First-principles data

Formula, Symmetry, Case, Functional, Result
orthorhombic LuFeO3, -, (1 2 0) facet, r2SCAN, surface energy 1.49 J/m2
monoclinic Y2MoO6, -, -, r2SCAN, bulk modulus 126 GPa
orthorhombic thallium calcium chloride (TlCaCl3), #63, -, "a hybrid's calculation of manganese's light (HSE06 ΔSCF on r²SCAN+U's structure, scaled to measurement)", energy of Mn²⁺'s emission 2.105 eV
tetragonal As1 Ga2 Li1 Se2, #119, (1 1 6) facet, r²SCAN+rVV10, surface energy 0.63 J/m2
stannite CuZn2InSe4, -, -, HSE06, calculated least direct gap 1.44 eV; calculated band gap with spin-orbit coupling 1.34 eV
tetragonal intermetallic ScFe4Al8, #139, "neutral iron monovacancy, iron chemical potential at its upper limit", r2SCAN, formation energy 1.91 eV
Pb2P2Se6, P21/c, -, "HSE06 with spin-orbit coupling where it matters, at 300 K", density-of-states mass of the holes in HSE06 5.24 mₑ
tetragonal lanthanum palladium antimonide (LaPdSb2), #129, neutral antimony monovacancy, r2SCAN, change of the net moment by a vacancy 0.00 μB
rhombohedral rubidium barium iodide (Rb4BaI6), #167, -, r²SCAN+rVV10, volume 47.9 Å³/atom
hexagonal intermetallic Zr5GaSn3, #193, (11-22) facet, r2SCAN, work function 3.97 eV
tetragonal lanthanum tin oxide (La2SnO), #129, (0 0 1) facet, r2SCAN, surface energy 0.48 J/m2
rhombohedral magnesium niobium oxide (Mg3Nb2O8), #166, -, r2SCAN, formation energy -2.92 eV/atom